Simulation summary

At the vdW-DF-cx level, WSSe (space group Cm, monoclinic) (-1.5% [010] uniaxial strain) shows a m$_h$* (harmonic average over directions) of 0.793 m_0, an E$_{strain}$ of 2.977 meV atom⁻¹ and a uniaxial stress (+ tensile, − compressive) of -3.402 GPa. In experiments on In5P2As3 (alloy, F-43m), the band gap is 0.79 eV (film, 77 K, photoluminescence). At the hybrid DFT (HSE06) level, In$_5$P$_2$As$_3$ (space group Imm2, orthorhombic) (ε$_{biax}$ = -0.75% in the (010) plane) shows a calculated bandgap of 0.73 eV. At the DFT-PBE level, MnFe$_3$ (space group C2/m, monoclinic) (remark: doubtful) shows a DOS within ~0.2 eV of E$_F$ of 1.365 states/eV per atom, a mean magnitude of the group velocity on the Fermi surface of 2.483 10⁵ m/s, a spin polarization near the Fermi level of 10.70 % and a largest local spin magnetic moment μ$_{spin}$ of 1.872 Bohr magnetons. According to SevenNet-l3i5 (machine-learned potential), Sc$_2$Ge$_2$S$_5$ (space group P$\bar{3}$m1, trigonal) (remark: doubtful: it includes the strain energy of another functional's geometry) has a ΔE$_f$ of -1.07 eV atom⁻¹. At the MACE-MPA-0 (machine-learned potential) level, RuIr$_2$Si$_6$ (space group P$\bar{3}$m1, trigonal) shows a C44 of 8.70 GPa, a Poisson's ratio from the Hill-averaged bulk and shear moduli of 0.463, an isotropic aggregate V$_P$ of 5.062 km s⁻¹, a S-wave velocity of the polycrystalline material of 1.322 km s⁻¹ and a θ$_D$ from elastic constants of 179.9 K. In the lab, WO2 (monoclinic, P21/c) shows a density of 10.82 g/cm³ (X-ray density). At the DFT-PBEsol level, rutile-type WO$_2$ shows a ρ$_{calc}$ of 10.95 g/cc, a mean distance to the closest neighbouring atom of 1.964 angstrom, a lattice parameter a of 4.949 angstrom, a c-axis length of 2.672 angstrom and a mean distance d$_{avg}$ of the 6 nearest atoms from the W site of 2.011 angstrom. According to PET-OMat-S (machine-learned potential), RhAl2 (space group Fm-3m) (on the lattice of PtAl2) has a lowest zone-centre optic mode frequency (negative when imaginary) of 217.5 cm-1. According to PBE+D3(BJ), GaSiGe$_2$ (space group P$\bar{1}$, triclinic) (remark: doubtful) has a DOS within ~0.4 eV of E$_F$ of 0.336 states/eV per atom.